Calculated properties

PBE predicts that K2PtC2 (P-3m1) (+2% uniaxial strain along [11-20]) has a mean atomic volume of 25 Å³/atom. PBEsol predicts that orthorhombic Cu2In2HfSnO8 (Imm2, no. 44) has a mean atomic volume of 13 Å³/atom. PBEsol predicts that Zn7S4Se3 (R3m) (+1.2% biaxial strain in the (0001) plane) has a mean atomic volume of 21 Å³/atom. MACE-MPA-0 (machine-learned potential) predicts that tetragonal GeSb2Se4 (I-4m2, no. 119) has a mean atomic volume of 27 Å³/atom. r²SCAN+rVV10 predicts that CdZrO2Br2 (P4mm) (at 2 GPa) has a mean atomic volume of 18 Å³/atom. PBEsol predicts that rhombohedral Co4GeSi3 (R3, no. 146) (+0.75% biaxial strain in the (0001) plane) has a mean atomic volume of 11 Å³/atom. PBEsol predicts that orthorhombic CoB (Pnma, no. 62) (-1% uniaxial strain along [100]) has a mean atomic volume of 7 Å³/atom. Experiment gives unstrained CoB (Pnma) a volume of 7.86 Å³/atom (diffraction). rSCAN predicts that tetragonal CSi3 (P-4m2, no. 115) has a mean atomic volume of 15 Å³/atom. r²SCAN+rVV10 gives rhombohedral KLaTe2 (R-3m, no. 166) (-3% uniaxial strain along [1-100]) a mean atomic volume of 38 Å³/atom. In the lab, unstrained KLaTe2 (R-3m) shows a volume of 38.36 Å³/atom (diffraction). PBEsol gives orthorhombic MnCoNi2 (Pmmm, no. 47) (-1% uniaxial strain along [100]) a mean atomic volume of 11 Å³/atom. SevenNet-l3i5 (machine-learned potential) gives tetragonal ScPb2SbO6 (I4/mmm, no. 139) a mean atomic volume of 14 Å³/atom. SevenNet-l3i5 (machine-learned potential) gives rock-salt RbI (Fm-3m) (at 0.5 GPa) a mean atomic volume of 50 Å³/atom. In the lab, RbI (Fm-3m) at ambient pressure shows a volume of 49.21 Å³/atom (diffraction). PET-OMat-S (machine-learned potential) predicts that trigonal RuCuNi (P3m1, no. 156) has a mean atomic volume of 12 Å³/atom. PET-OMat-S (machine-learned potential) gives marcasite-type RuTe2 (Pnnm) a mean atomic volume of 23 Å³/atom. As measured, RuTe2 (Pnnm) has a volume of 22.66 Å³/atom (diffraction). PET-OMat-S (machine-learned potential) predicts that hexagonal YbC6 (P63/mmc, no. 194) (-1.5% biaxial strain in the (0001) plane) has a mean atomic volume of 10 Å³/atom. r2SCAN predicts that tetragonal Ga2AlAs3 (I-4m2, no. 119) (+3% biaxial strain in the (001) plane) has a mean atomic volume of 24 Å³/atom. GFN1-xTB (tight binding) predicts that hexagonal NbW3S8 (P-6m2, no. 187) (-2% uniaxial strain along [0001]) has a mean atomic volume of 17 Å³/atom. PBE predicts that BaFe2S3 (Cmcm) (-1.5% uniaxial strain along [100]) (remark: doubtful) has a mean atomic volume of 20 Å³/atom. In experiments on unstrained BaFe2S3 (Cmcm), the volume is 21.70 Å³/atom (diffraction). PBE predicts that cubic RuFe (Pm-3m, no. 221) has a mean atomic volume of 13 Å³/atom. PBEsol predicts that hexagonal LuFe6Ge3Si3 (P-6m2, no. 187) (spins ferromagnetic) has a mean atomic volume of 13 Å³/atom. PET-MAD-S 1.6 (machine-learned potential) predicts that monoclinic SiO2 (Cc, no. 9) has a mean atomic volume of 15 Å³/atom. As measured, it has a volume of 14.65 Å³/atom (diffraction). PBEsol predicts that tetragonal PbTi2SiO6 (P4/mmm, no. 123) has a mean atomic volume of 12 Å³/atom. PBE+D3(BJ) predicts that Sb2Te2S (R3m) has a mean atomic volume of 28 Å³/atom. GFN1-xTB (tight binding) predicts that trigonal WNb3S7Se (P3m1, no. 156) (+0.5% biaxial strain in the (0001) plane) has a mean atomic volume of 17 Å³/atom. PBEsol gives TaNb (Pm-3m) a mean atomic volume of 18 Å³/atom. PBEsol predicts that orthorhombic Zr2S3Se (Imm2, no. 44) has a mean atomic volume of 23 Å³/atom. revPBE predicts that BaSn (Cmcm) has a mean atomic volume of 41 Å³/atom. In experiments on it, the volume is 38.53 Å³/atom (diffraction). PET-OMAD-S+D3(BJ) (machine-learned potential) gives rhombohedral Ga5P2As3 (R3m, no. 160) (+2.25% uniaxial strain along [11-20]) a mean atomic volume of 21 Å³/atom. GFN1-xTB (tight binding) gives cubic Ag (Im-3m, no. 229) a mean atomic volume of 19 Å³/atom. When Ag (Fm-3m) is measured, the volume is 17.05 Å³/atom (293 K, diffraction). PBE+D3(BJ) gives rhombohedral HgPCl (R3m, no. 160) a mean atomic volume of 27 Å³/atom. r2SCAN predicts that tetragonal NaMnAs (P4/nmm, no. 129) has a mean atomic volume of 20 Å³/atom. In experiments on NaMnAs (P4/nmm), the volume is 20.87 Å³/atom (diffraction). MACE-MPA-0 (machine-learned potential) predicts that hexagonal GdHgCd (P63/mmc, no. 194) has a mean atomic volume of 25 Å³/atom.